compound & space group & system & functional & remark & result & expt. \\
\hline
ordered AlP$_{0.25}$As$_{0.75}$ & Pmm2 & (001) in-plane biaxial strain of -1.6% & PBEsol+D3(BJ) & - & atomic volume 21 Å^3/atom & - \\
sodium rhenium chloride (Na$_{2}$ReCl$_{6}$) & Fm$\bar{3}$m & - & DFT (PBEsol) & - & atomic volume 24 Å^3/atom & - \\
SrFeCO2 & P4/mmm & - & WC & - & average DOS within approximately ±0.2 eV of the Fermi level 0.364 states/eV per atom; spin polarisation of the electronic states near the Fermi level -1.02 %; largest local magnetic moment (spin contribution) 1.919 μ_B & - \\
Mg2Zn5O7 & Cm & -1.2% biaxial strain in the (001) plane & DFT (PBEsol) & - & d$_{max}$ from O to its first coordination shell 1.978 Å; ε$_{zz}$ (z normal to the (001) plane) 1.137 % & - \\
InGa3N4 & Cm & -1.5% biaxial strain in the (100) plane & DFT (LDA) & - & calculated band gap 1.2 eV & InGa3N4 (alloy, P63mc): band gap 2.55 eV (film, 105 nm, 295 K, optical transmission) \\
Nb & - & - & DFT (PBEsol) & - & average DOS within approximately ±0.2 eV of the Fermi level 1.488 states/eV per atom; mean Fermi speed 5.719 10⁵ m/s; Drude plasma energy ħω_p averaged over directions 9.407 eV; directionally averaged resistivity–mean free path product 3.848 10⁻¹⁶ Ω m² & plasma energy 7.21 eV (from infrared Drude fit, optical), product of resistivity and mean free path 3.7 10⁻¹⁶ Ω m² (the empirical constant of Goodman and Kuhn) \\
hafnium silicide (HfSi) & Cmmm & - & DFT (PBEsol) & - & lowest ω$_{opt}$(Γ) (< 0 if imaginary) 96.45 cm⁻¹ & - \\
VTiCN & P4/mmm & - & DFT (LDA) & - & ΔE$_{f}$ -1.2 eV atom⁻¹ & - \\
Sn2SiGeO8 & Pmmm & - & r2SCAN+D3(BJ) & - & calculated band gap 1.8 eV & - \\
scandium aluminum oxide (ScAl$_{3}$O$_{6}$) & R3 & - & MACE-MPA-0 (machine-learned potential) & - & lowest ω$_{opt}$(Γ) (< 0 if imaginary) 225.5 cm⁻¹ & - \\
Cd$_{2}$SbBr & R$\bar{3}$m & - & DFT (PBE) & - & lowest ω$_{opt}$(Γ) (< 0 if imaginary) 25.73 cm⁻¹ & - \\
Ag$_{2}$GeO$_{2}$ & C2/c & under uniaxial strain of +2% in the [001] direction & DFT (PBEsol) & - & electron band mass 0.78 m0 & - \\
TiSiC$_{2}$ & R3m & - & PET-OMat-S (machine-learned potential) & - & atomic volume 12 Å^3/atom & - \\
TiSi5C6 & P3m1 & +1% uniaxial strain along [11-20] & DFT (PBEsol) & - & unit-cell parameter a 3.115 Å; lattice constant c 15.43 Å; density ρ 3.315 g cm⁻³; average nearest-neighbor distance ⟨d$_{NN}$⟩ 1.902 Å; shortest Ti–neighbor distance in the first coordination shell 1.978 Å; d$_{max}$ from Ti to its first coordination shell 2.059 Å & - \\
calcium manganese oxide (Ca$_{3}$Mn$_{2}$O$_{7}$) & Cmcm & (001) in-plane biaxial strain of -3.6% & B3LYP & - & magnetic moment per atom 0.5 μB/atom & - \\
lithium carbide (LiC) & Immm & (100) in-plane biaxial strain of -1.5% & DFT (PBE) & - & lowest ω$_{opt}$(Γ) (< 0 if imaginary) 282.5 cm⁻¹; average high-frequency dielectric constant 3.353; isotropically averaged refractive index n(λ → ∞) 1.831 & - \\
scandium lead tantalum oxide (ScPb$_{2}$TaO$_{6}$) & Pmm2 & - & DFT (LDA) & doubtful & hole effective mass (harmonic mean over directions) 0.682 m0 & - \\
In3P2Sb & Imm2 & on the lattice of In3As2Sb & MACE-MPA-0 (machine-learned potential) & - & Voigt–Reuss–Hill shear modulus 19.85 GPa; VRH Young's modulus 50.40 GPa; Poisson's ratio (Hill) 0.270; isotropic aggregate V$_{P}$ 3.698 km s⁻¹; polycrystalline shear wave velocity 2.077 km s⁻¹; θ$_{D}$ from elastic constants 217.3 K & - \\
SnSSe & C2/m & -1% uniaxial strain along [010] & DFT (LDA) & - & atomic volume 23 Å^3/atom & - \\
lithium indium lead oxide (LiInPb$_{2}$O$_{6}$) & Pmm2 & - & WC & doubtful & average DOS within approximately ±0.2 eV of the Fermi level 0.037 states/eV per atom & - \\
ordered Ta$_{0.5}$Nb$_{0.5}$Co$_{2}$ & P$\bar{6}$m2 & - & SevenNet-0 (machine-learned potential) & without LO-TO splitting & highest Γ-point phonon frequency 300 cm⁻¹ & - \\
ordered Sc$_{0.5}$Al$_{0.5}$N & R$\bar{3}$m & under uniaxial strain of +1% in the [11$\bar{2}$0] direction & DFT (r2SCAN) & - & lowest ω$_{opt}$(Γ) (< 0 if imaginary) 213.1 cm⁻¹ & - \\
NbN & Fm-3m & - & optB88-vdW & - & average DOS within approximately ±0.2 eV of the Fermi level 0.510 states/eV per atom; mean Fermi speed 7.988 10⁵ m/s & - \\
In$_{2}$B$_{4}$Sb$_{3}$P$_{3}$ & Amm2 & - & DFT (LDA) & - & average DOS within approximately ±0.4 eV of the Fermi level 0.376 states/eV per atom & - \\